DFT results

Within r²SCAN+D4, tetragonal LiGaSe$_2$ (lithium gallium diselenide) in I$\bar{4}$2d is found to have a lowest optical phonon at the zone centre (negative if imaginary) of 75.42 cm⁻¹, a mean electronic relative permittivity of 5.351, a long-wavelength refractive index (mean over directions) of 2.313 and a birefringence (extraordinary less ordinary index) of 0.082.

orthorhombic yttrium gallium aluminum nitride (YGaAl$_2$N$_4$) in Pmm2 was studied in HSE06, where its theoretical smallest direct gap equals 3.650 eV.

tetragonal CoCuAl$_2$ intermetallic in P4/mmm (in the TiCuAl$_2$ lattice) was studied in LDA, where its net moment equals 0.00 μB per atom.

Within LDA+U, BaHfP2O8 in P-3m1 is found to have a mean electron mass of 0.64 electron masses.

tetragonal TiNbMn$_2$ intermetallic in P4/mmm was studied in rev-vdW-DF2, where its density of states within about 0.2 eV of the Fermi level equals 0.775 states/eV per atom, its mean Fermi velocity equals 3.707 10⁵ m/s, its spin polarisation near the Fermi level equals -12.13 % and its largest spin moment on one atom equals 0.288 μB.

Within r²SCAN, tetragonal In$_4$GeP$_2$S in I$\bar{4}$2m is found to have a volume of 26.7 Å³ per atom.

Cu3AsSe4 in I-42m was studied in r²SCAN+D4, where its density of states within about 0.4 eV of the Fermi level equals 0.341 states/eV per atom.

hexagonal Ti$_4$Ga$_3$ intermetallic in P6/mmm was studied in PBEsol, where its elastic constant C33 equals 255.2 GPa, its elastic constant C44 equals 99.85 GPa, its Poisson's ratio (Hill average) equals 0.188, its longitudinal speed of sound in a polycrystal equals 6.559 km/s, its transverse speed of sound in a polycrystal equals 4.064 km/s and its elastic Debye temperature equals 537.9 K.

Within r²SCAN, tetragonal Zr$_2$Co intermetallic in I4/mmm is found to have a net moment of 0.49 μB per atom.

Within r²SCAN+D3(BJ), Pt3TeS5 in Cm (+1.5% uniaxial strain along [010]) is found to have a lattice constant a of 11.95 Å, a lattice constant b of 3.682 Å, a lattice constant c of 8.194 Å, a density of 8.140 g/cm³, a mean distance to the nearest neighbour of 2.415 Å and a shortest distance from Pt to its first shell of neighbours of 2.361 Å.

Experimentally, SnTe (Fm-3m) has a Poisson's ratio of 0.267 (isotropic average of measured elastic constants), a longitudinal speed of sound of 3.23 km/s (298 K), a transverse speed of sound of 1838 m/s and a Debye temperature of 170.5 K (NaCl structure, from elastic constants, from room-temperature elastic constants). rock-salt stannous telluride in Fm$\bar{3}$m was studied in PBEsol, where its Poisson's ratio (Hill average) equals 0.228, its longitudinal speed of sound in a polycrystal equals 3.684 km/s, its transverse speed of sound in a polycrystal equals 2.186 km/s and its elastic Debye temperature equals 229.5 K.

Within PET-MAD-S 1.6 (machine-learned potential), cubic rubidium sodium arsenide (RbNa$_2$As) in Fm$\bar{3}$m is found to have a volume of 26.5 Å³ per atom.